{"formula": "HfPdSi", "sg": "Pnma", "measured": "volume 16.05 Å³/atom (diffraction)", "xc": "GGA-PBEsol", "average volume per atom [Å³ per atom]": 15.7}
{"formula": "SnGe2Si", "sg": "Cm, #8", "case": "Cm-ordered, unlike-pair fraction 50%", "xc": "revTPSS", "remark": "doubtful: it includes the strain energy of another functional's geometry", "total energy minus that of the Cm configuration in which 62% of pairs are unlike [meV/atom]": 9.429}
{"formula": "L12 Ni3Fe", "measured": "saturation moment per atom 1.2 μB (Cu3Au type, 0 K, ordered state)", "xc": "WC", "magnetic moment per atom [μB/atom]": 1.20}
{"formula": "corundum-type In2O3", "sg": "R-3c, #167", "case": "uniaxial strain ε = -3% along [0001]", "xc": "GGA-PBEsol", "strain energy per atom [meV/atom]": 5.568, "applied uniaxial stress (σ > 0 for tension) [GPa]": -4.469}
{"formula": "WS2", "sg": "Pa-3", "xc": "GGA-PBE", "remark": "doubtful: it includes the strain energy of another functional's geometry", "E − E_2H [meV/atom]": 681.6}
{"formula": "rutile TiO2", "case": "biaxially strained by +1.5% in the (001) plane, cell otherwise fixed", "xc": "MACE-MPA-0+D3(BJ) (machine-learned potential)", "strain energy per atom [meV/atom]": 6.208, "⟨σ∥⟩ (tension positive) [GPa]": 6.077}
{"formula": "HfZrN (hafnium zirconium nitride)", "sg": "Cmmm, #65", "case": "4 GPa", "xc": "GGA-PBEsol", "total density of states (TDOS) at EF [states/eV per atom]": 0.468}
{"formula": "ScAl2N3 (scandium aluminum nitride)", "sg": "P3m1, #156", "xc": "GW (G0W0 from LDA)", "theoretical direct gap Eg,dir [eV]": 4.237}